DFT results

| compound | space group | case | observed | theory | remark | result |
|---|---|---|---|---|---|---|
| tetragonal Ba3PdO4 (barium palladium oxide) | I4/mmm, #139 | - | - | GAM | - | formation enthalpy -1.72 eV atom⁻¹ |
| Rb3AuI2 | I4/mmm | - | - | HISS+SOC | - | frequency of the lowest Γ-point optical mode (negative values denote imaginary frequencies) 18.88 1/cm |
| tetragonal intermetallic HfAg2 | P4/nmm, #129 | at 7.5 GPa | - | rev-vdW-DF2 | - | electronic DOS in a window of about ±0.2 eV centered on the Fermi energy 0.358 states/eV per atom |
| trigonal HfRuI6 (hafnium ruthenium iodide) | P-31m, #162 | +1.5% biaxial strain in the (0001) plane, other dimensions held | - | DFT (LDA) | without LO-TO splitting | ω_max(Γ) 214 1/cm |
| orthorhombic intermetallic LaAu2ZnCd | F222, #22 | - | - | r2SCAN+D3(BJ)-ATM | - | electronic DOS in a window of about ±0.4 eV centered on the Fermi energy 0.490 states/eV per atom; ΔE_mix vs. I4/mmm LaAu2Zn2 and I4/mmm LaAu2Cd2 21.75 meV atom⁻¹ |
| cubic ordered Hf0.75Zr0.25O2 | P-43m, #215 | - | - | DFT-HSE06 | - | calculated lowest direct band-gap energy E_dir 6.035 eV |
| MoPt3 | P63/mmc | - | - | DFT-r2SCAN | without LO-TO splitting | ω_max(Γ) 202 1/cm |
| trigonal intermetallic Sc3MnPb2 | P-3m1, #164 | - | - | PBEsol+SOC | doubtful: the cell and its end members may not have kept one structure | ΔE_mix vs. P63/mmc Sc2Pb and P63/mmc Mn2Pb -46.33 meV atom⁻¹ |
| trigonal I2SSr2 | P-3m1, #164 | - | - | optB88-vdW | - | conduction-band effective mass 0.63 m_e |
| monoclinic HNaSi | P2_1/m, #11 | - | - | DFT-r2SCAN | - | ρ_calc 1.715 g/cm3; mean NN distance 1.815 Å; cell parameter a 4.686 Å; cell length b 3.856 Å; c 6.038 Å; angle β between the conventional lattice vectors a and c 112.4 deg |
| TiTa3Si2 | Fmm2 | - | - | DFT-PBEsol | without LO-TO splitting | ω_max(Γ) 444 1/cm |
| chalcopyrite zinc germanium diarsenide | - | - | volume = 22.40 Å³/atom (diffraction) | HSEsol | - | cell volume per atom 22.1 Å³ per atom |